{"compound": "tetragonal Rb6O2ClI", "space_group": "No. 123", "method": "r²SCAN", "theoretical minimum vertical band gap [eV]": 0.863}
{"compound": "orthorhombic CuInCl4", "space_group": "No. 65", "system": "at a pressure of 6 GPa", "method": "SCAN", "theoretical minimum vertical band gap [eV]": 0.695}
{"compound": "InGa3N4", "space_group": "P63mc", "system": "+3.38% shear strain between [1-100] and [0001]", "method": "PBE0@PBE", "theoretical minimum vertical band gap [eV]": 2.882, "lab value": "InGa3N4 (alloy, P63mc): band gap 2.55 eV (film, 105 nm, 295 K, optical transmission)"}
{"compound": "rhombohedral Y3In2N5", "space_group": "No. 166", "method": "AM05", "theoretical minimum vertical band gap [eV]": 1.669}
{"compound": "rhombohedral Li4In3GaSe8", "space_group": "No. 160", "method": "GGA-PBE", "remark": "doubtful: the gap is so narrow that the bands may be crossed or inverted", "theoretical minimum vertical band gap [eV]": 0.145}
{"compound": "trigonal Zn2SeTe", "space_group": "No. 156", "system": "ε_biax = -0.75% in the (11-20) plane", "method": "HSE06@PBE", "theoretical minimum vertical band gap [eV]": 1.212, "lab value": "unstrained ZnSe0.5Te0.5 (alloy, F-43m): band gap 2.3 eV"}
{"compound": "monoclinic BiSbI", "space_group": "No. 8", "method": "HSE06@PBE", "theoretical minimum vertical band gap [eV]": 0.771}
{"compound": "IrSb3", "space_group": "Im-3", "system": "-2.4% uniaxial strain along [111], other dimensions held", "method": "HSE", "theoretical minimum vertical band gap [eV]": 0.774}